First-principles data

When MgZnO2 [R-3m] is calculated with GGA-PBEsol, the formation energy is -2.07 eV/atom. When an isolated sheet of Cr1 S8 Sn2 W1 [Pmm2] (2 monolayers) is calculated with optB88-vdW, the density of states within about 0.2 eV of the Fermi level is 0.420 states/eV per atom. When a (0 0 1)-oriented surface of scheelite-type HfGeO₄ (7.8 Å thick) is calculated with HSE06@PBE, the ionization potential is 8.85 eV. We ran DFT-LDA on Al1 Ga3 Sc2 [R3̄m] (remark: doubtful: it includes the strain energy of another functional's geometry) and found that its energy of mixing from ScAl2 and ScGa2 in the Fd-3m structure is -21.30 meV/atom. We ran GGA-PBEsol on VW2Ge6 [C2/m] and found that its mean distance from Ge to its 10 nearest neighbours is 2.703 Å. We ran rev-vdW-DF2 on a (1 0 0)-oriented surface of As2 Fe1 [Pnnm] (7.9 Å thick) (remark: doubtful) and found that its surface energy is 2.24 J/m2. We ran PBE+D3(BJ) on an isolated sheet of In2 Se1 Te1 [Cm] (2 monolayers) (remark: doubtful) and found that its ionization potential is 5.19 eV. We ran GGA-PBE on Mo1 O1 S1 [F4̄3m] and found that its volume is 14.1 Å³/atom. When a (0 1 0)-oriented surface of Al1 B1 N2 [Pmc2₁] (10.1 Å thick) is calculated with vdW-DF, the electron affinity is 3.06 eV. When the neutral V_Pd defect in Pd (supercell size: 27 atoms) is calculated with r²SCAN (remark: doubtful), the density of states within about 0.4 eV of the Fermi level is 1.486 states/eV per atom. We ran PBE+D3(BJ) on an isolated sheet of Br6 Mg2 Sn1 [C2/m] (2 monolayers) and found that its calculated smallest direct gap is 3.169 eV. We ran GGA-PBE on a (0 1 0)-oriented surface of Ba2 Sn1 [Pnma] (11.4 Å thick) and found that its electron affinity is 2.23 eV. We ran r²SCAN on the neutral Hᵢ defect in Al1 Cu2 In1 O4 [C2/m] ((001) biaxial strain ε = -0.5% (indexed on the ordered crystal's axes), 32 atoms per cell) and found that its net spin moment of the cell is 1 μB and its largest spin moment on one atom is 0.218 μB. We ran PET-OMat-S (machine-learned potential) on Co2 Ni8 Pd1 Pt1 [Pm] and found that its volume is 11.7 Å³/atom. We ran GGA-PBEsol on a (1 1 0)-oriented surface of Ga2 Rh1 Ru1 [Fm3̄m] (8.5 Å thick) and found that its work function is 4.84 eV. When Cr4 Fe3 N2 Ru1 [I4/mmm] is calculated with MACE-MPA-0 (machine-learned potential), the bulk modulus is 205 GPa. When an isolated sheet of Br6 Ir1 Ti1 [C2] (1-layer slab) is calculated with HSE, the magnetic moment is 0.12 μB/atom. We ran LDA+U on As2 Mn1 O6 [P3̄1m] and found that its largest spin moment on one atom is 4.605 μB. We ran r²SCAN on Ni1 Sb2 [Pnnm] and found that its density of states within about 0.2 eV of the Fermi level is 0.397 states/eV per atom. When a (0001)-oriented surface of Nb3 Te4 [P6₃/m] (5.4 Å thick) is calculated with r2SCAN+rVV10 (remark: doubtful: it includes the strain energy of another functional's geometry), the surface energy is 0.88 J/m2. We ran HSE06@PBE on a (010) slab of Al2 Ga1 N3 (film thickness ~14 Å, {110}-oriented with respect to the parent cubic axes, In in place of the outermost Al) and found that its calculated smallest direct gap is 1.273 eV. When a (1 0 0)-oriented surface of Ba1 O6 Ta2 [Pbam] (9.1 Å thick) is calculated with GGA-PBE, the ionization potential is 5.58 eV. When a vanadium-on-Si substitution (site 6 of 6) in C1 Ge5 Si6 [P3m1] (1 out of 18) is calculated with GGA-PBEsol, the substitution energy is 2.62 eV. Experimentally, MoN (phase not stated) has a work function of 5.33 eV (capacitor top electrode material). When a (112̄0)-oriented surface of WC-type MoN [P6̄m2] (7.1 Å thick) is calculated with DFT-LDA, the work function is 4.61 eV. We ran GGA-PBE on Ir1 O4 Rh1 [Cmmm] and found that its formation energy is -0.84 eV/atom. We ran DFT-LDA on a (0 1 0)-oriented surface of Ge1 Sn1 Te2 [Cm] (8.5 Å thick) and found that its electron affinity is 4.26 eV. When InSe (layered, R3m) is measured, the electron affinity is 4.45 eV (few layers). We ran r2SCAN+D3(BJ) on an isolated sheet of beta-InSe (2 monolayers) and found that its electron affinity is 4.47 eV. When a neutral Ta vacancy (site 1 of 2) in Ta2WMoC4 [Amm2] (24-atom cell) is calculated with GGA-PBEsol, the density of states within about 0.4 eV of the Fermi level is 0.426 states/eV per atom. We ran r²SCAN on the (10-10) surface of K2PtF6 [P-3m1] (5.1 Å film) and found that its ionization potential is 6.03 eV. We ran rev-vdW-DF2 on B2CTe [R3m] and found that its lattice constant a is 3.076 Å, its lattice constant c is 18.36 Å, its density is 5.339 g/cm³, its mean distance to the nearest neighbour is 1.794 Å and its mean spacing of the layers is 6.120 Å. We ran rev-vdW-DF2 on a (112̄0)-oriented surface of Cd1 Hg1 S2 [P3m1] (8.3 Å thick) and found that its surface energy is 0.37 J/m2. When a (1 0 0)-oriented surface of O4 Ti1 Zr1 [Pmn2₁] (7.8 Å thick) is calculated with r²SCAN, the electron affinity is 3.33 eV.